Simulation summary

Q: What does PBE give for MgZn₄S₅ (space group R3m, No. 160)?
A: The elastic constant C13 is 38.17 GPa, the elastic constant C33 is 125.7 GPa and the elastic constant C44 is 23.74 GPa.

Q: What does PBEsol give for Sc₂SnGeSb₂Te₈ (space group C222, No. 21)?
A: The mean distance from Sn to its 6 nearest neighbours is 3.086 Å.

When AlP (F-43m) is measured, the formation enthalpy is -160 kJ/mol (298 K, thermochemical tables).
Task: estimate the SCAN result for cubic aluminum monophosphide (remark: doubtful: it includes the strain energy of another functional's geometry).
Answer: energy of formation -0.75 eV/atom

Q: What does PBEsol give for a Sb_Si center in Ge₃Si (space group R3m, No. 160) (1 in 7) (remark: doubtful)?
A: The substitution energy is 0.76 eV.

Q: What does PBEsol give for the (11-20) surface of CdSnSb2 (space group R3m) (4.6 Å film)?
A: The computed smallest direct gap is 0.806 eV.

Task: estimate the SCAN result for MgGeO₂(001) (space group Pnma, No. 62) (5.0 Å film).
Answer: ionization energy 6.23 eV

Q: What does PBE give for a V_Ni⁰ center (site 2 of 2) in MgNiO₂ (space group C2/m, No. 12) (24-atom cell, from the pure elements) (remark: doubtful)?
A: The defect formation energy is 0.82 eV.

Q: What does PBEsol give for Al substituting for Si in beta-Si3N4 (space group P63/m) (1 in 12)?
A: The lattice constant a is 7.683 Å, the lattice constant c is 2.924 Å, the mean distance from the doped site to its 4 nearest neighbours is 1.833 Å and the change in volume per atom is 1.611 %.

Q: What does r2SCAN give for Sb₄Se₃Te₃(010) (space group C2/m, No. 12) (6.2 Å film)?
A: The work function is 4.84 eV.

Task: estimate the PBEsol result for a V_Cs⁰ center in cubic perovskite caesium calcium fluoride (35-atom cell, from the pure elements).
Answer: defect formation energy 6.49 eV

Q: What does SCAN give for P substituting for O (site 6 of 6) in HfZr3O8 (space group Pmm2) (1 in 16)?
A: The computed widest gap near the Fermi level is 1.220 eV and the computed gap between filled and empty levels is 0.244 eV.

Task: estimate the r2SCAN result for Pb₅S₄Se (space group C2/m, No. 12).
Answer: energy of formation -0.67 eV/atom

Task: estimate the PBE result for In₂CTe(112̄0) (space group R3m, No. 160) (8.0 Å film).
Answer: mean distance to the nearest neighbour 2.346 Å, distance between the film's outermost nuclei 6.981 Å and shortest distance between two atoms 2.137 Å

Q: What does PBE+D3(BJ) give for InGaSe₂ (space group R3m, No. 160)?
A: The lattice constant a is 3.894 Å, the lattice constant c is 24.34 Å, the density is 5.338 g/cm³, the mean distance to the nearest neighbour is 2.570 Å and the mean spacing of the layers is 8.115 Å.

Q: What does PBE give for an Ir_Al⁰ center in MgIrAl₂ (space group Fm3̄m, No. 225) (32-atom cell, from the pure elements)?
A: The defect formation energy is 0.69 eV.

Q: What does PBEsol give for a Ga_Sn center (site 2 of 2) in HgZn₂Sn₃P₆ (space group P4̄m2, No. 115) (1 in 6)?
A: The computed gap between filled and empty levels is 0.000 eV.

Task: estimate the PBEsol result for an As_Si center in Li₁₅Si₄ (space group I4̄3d, No. 220) (1 in 8) (remark: doubtful).
Answer: density of states within about 0.4 eV of the Fermi level 0.192 states/eV per atom

Q: What does PBEsol give for Pb substituting for In (next to 4 Sb) in In2GaAsSb2 (space group P3m1) (8.33% Pb)?
A: The lattice constant a is 4.439 Å, the lattice constant c is 21.67 Å, the mean distance from the doped site to its 4 nearest neighbours is 2.892 Å and the change in volume per atom is 1.100 %.

Q: What does PBEsol give for Mg₃SeO₆ (space group R3̄, No. 148)?
A: The shear modulus (Hill average) is 82.41 GPa, the Young's modulus (Hill average) is 206.4 GPa, the elastic constant C11 is 258.5 GPa, the elastic constant C12 is 80.60 GPa, the elastic constant C13 is 85.48 GPa and the elastic constant C33 is 229.5 GPa.

Q: What does PBEsol give for InGaAs₂ (space group P3m1, No. 156)?
A: The lattice constant a is 4.140 Å, the lattice constant c is 6.846 Å, the density is 5.465 g/cm³, the mean distance to the nearest neighbour is 2.502 Å and the mean distance from In to its 4 nearest neighbours is 2.599 Å.

Task: estimate the PBE+D3 result for an O_P center (next to 2 Al and 2 Ga) in Ga₃Al₅P₈ (space group P3m1, No. 156) (1 in 16) (remark: doubtful: it includes the strain energy of another functional's geometry).
Answer: substitution energy -1.36 eV

Task: estimate the EAM (force field) result for Co₂Pd₃PtNi₂ (space group Amm2, No. 38).
Answer: shear modulus (Hill average) 58.68 GPa, Young's modulus (Hill average) 159.3 GPa, highest zone-centre vibration of the computed cell 258.4 cm⁻¹, energy of mixing from CoPt2Ni and CoPd2Ni in the Cmmm structure 6.253 meV/atom, Poisson's ratio (Hill average) 0.357 and longitudinal speed of sound in a polycrystal 4.694 km/s

Q: What does LDA give for Mg₂ZnO₃(001) (space group Immm, No. 71) (9.1 Å film) (remark: doubtful: it includes the strain energy of another functional's geometry)?
A: The surface energy is 2.33 J/m2.

Task: estimate the PBEsol result for ScAlPAs(100) (space group Pmn2₁, No. 31) (8.2 Å film) (remark: doubtful: the cells may differ in a second way, such as a distortion that only some of them made, so their differences needn't come from the stated change).
Answer: mean distance to the nearest neighbour 2.398 Å, distance between the film's outermost nuclei 6.430 Å and shortest distance between two atoms 2.312 Å